Calculated properties

L12 Ni3Fe (Pm-3m, No. 221) was studied in DFT-LDA, where its net spin moment equals 1.2 Bohr magnetons per atom. Measurements on it find a saturation moment per atom of 1.183 μB (magnetic induction).

Within r2SCAN meta-GGA, Fe3TlO4 (I4/m, No. 87) is found to have a net spin moment of 0.0 Bohr magnetons per atom.

Within DFT-LDA, TaTiO4 (Cmmm) is found to have a net spin moment of 0.0 Bohr magnetons per atom.

Within MS2, a sheet of FeBi2Se4 (+1.5% biaxial strain in its plane) is found to have a net spin moment of 0.6 Bohr magnetons per atom.

ScFeSi3 (Cmmm, No. 65) was studied in DFT (PBE), where its net spin moment equals 0.0 Bohr magnetons per atom.

Within DFT (PBE), MoAg6 (Fm-3m, No. 225) (uniaxially strained by -1% along [111]) is found to have a net spin moment of 0.6 Bohr magnetons per atom.

Within DFT (PBE), rhodochrosite (MnCO3) (-1% equibiaxial strain in (10-10)) is found to have a net spin moment of 0.0 Bohr magnetons per atom.

Ca2Co2O5 (Pbam, No. 55) was studied in r2SCAN meta-GGA, where its net spin moment equals 0.5 Bohr magnetons per atom.